Computed values

PET-OMat-S (machine-learned potential) predicts that trigonal Ir$_2$TlPb$_2$ intermetallic (space group P-3m1, No. 164) has a bulk modulus K of 96 GPa.

DFT (PBEsol) predicts that Cs3NbO8 (space group I-42m) has a bulk modulus K of 30 GPa.

MACE-MPA-0 (machine-learned potential) gives monoclinic manganese platinum oxide (MnPt$_3$O$_8$) (space group C2/m, No. 12) a bulk modulus K of 138 GPa.

PET-OMat-S (machine-learned potential) predicts that rock-salt CrN (space group Fm-3m) (remark: not the ground state) has a bulk modulus K of 200 GPa. In the lab, CrN (Fm-3m) shows a bulk modulus of 257 GPa (powder, 300 K, synchrotron X-ray diffraction in a large-volume press).

MACE-MPA-0 (machine-learned potential) gives trigonal FeRhNi$_2$ intermetallic (space group P3m1, No. 156) a bulk modulus K of 183 GPa.

PET-OMAD-S (machine-learned potential) predicts that HfSi2C3 (space group Cmc21) has a bulk modulus K of 192 GPa.

SevenNet-l3i5 (machine-learned potential) gives tetragonal nickel zinc bismuth arsenide (Ni$_2$Zn$_2$BiAs) (space group P4mm, No. 99) (remark: doubtful: it relaxed to a cell whose proportions differ from the given one's by over 8%) a bulk modulus K of 105 GPa.

DFT (PBEsol) gives layered hexagonal AlN (space group P6$_3$/mmc, No. 194) (initial structure: P63/mmc) a bulk modulus K of 208 GPa. Experimentally, AlN (wurtzite, P63mc) has a bulk modulus of 211 GPa.

PET-OMat-S (machine-learned potential) gives cubic strontium nickel tungsten sulfide (Sr$_2$NiWS$_6$) (space group Fm-3m, No. 225) a bulk modulus K of 69 GPa.

PET-OMat-S (machine-learned potential) predicts that orthorhombic ruthenium nickel silicide (RuNi$_3$Si$_8$) (space group Cmmm, No. 65) has a bulk modulus K of 158 GPa.

MACE-MPA-0 (machine-learned potential) predicts that tetragonal rubidium potassium vanadium oxide (Rb$_2$KVO$_8$) (space group I-42m, No. 121) has a bulk modulus K of 33 GPa.

MACE-MPA-0 (machine-learned potential) gives rhombohedral AsFeNi$_2$O$_6$ (space group R3, No. 146) a bulk modulus K of 211 GPa.

MACE-MPA-0 (machine-learned potential) predicts that Fe5Mn3 (space group Im-3m) has a bulk modulus K of 108 GPa.

PET-OMat-S (machine-learned potential) gives tetragonal Fe$_9$Ga$_2$Al intermetallic (space group I4/mmm, No. 139) a bulk modulus K of 114 GPa.

DFT (PBEsol) gives tetragonal tin silicide (SnSi$_7$) (space group I-42m, No. 121) a bulk modulus K of 85 GPa.

DFT (PBE) predicts that ScGa3N4 (space group Pm-3m) has a bulk modulus K of 195 GPa.